Simulation summary

TiSiO4 in Cmmm
functional: DFT-LDA
bulk modulus: 275 GPa

Ni in Fm-3m, (111) slab, film thickness 17.8 Å
functional: DFT-LDA
work function: 5.50 eV
experiment: work function 5.35 eV (fcc, (111) face)

BiSbS3 in Cm, isolated sheet, 2-layer slab
functional: HSE06@PBE
computed smallest direct gap: 1.714 eV

Ge2SSe in Pmc21, sheet, 1 layer
functional: rev-vdW-DF2
formation energy: -0.19 eV per atom

Al4P3As in Amm2
functional: GGA-PBEsol
volume: 21.1 Å³ per atom

Si2GeO6 in C2, Ga substituting for Si, 1/8 substitution
functional: PW91
net spin moment of the cell: 0.999 μB
largest spin moment on one atom: 0.153 μB

WSiGe in Pmmn, (010) slab, film thickness 16.0 Å
functional: GGA-PBEsol
work function: 4.52 eV

In2GaAlP4 in Cm, (010) slab, film thickness 10.0 Å
functional: HSE06@PBE
computed band gap: 2.08 eV
experiment: bulk Al0.25Ga0.25In0.5P (alloy, F-43m): band gap 2.25 eV (disordered alloy, at direct-indirect crossover composition)

ScInAlN3 in P3m1
functional: PW91
hole mass (harmonic mean over directions): 0.692 m_e

CoFe in Pm-3m, (110) slab, film thickness 7.9 Å
functional: GGA-PBE
magnetic moment: 2.22 μB per atom

AgHF2 in R-3m, (11-20) slab, film thickness 9.3 Å
functional: HSE03
computed smallest direct gap: 3.490 eV

zircon-type YAsO4 in I4_1/amd
functional: MS2
computed smallest direct gap: 4.437 eV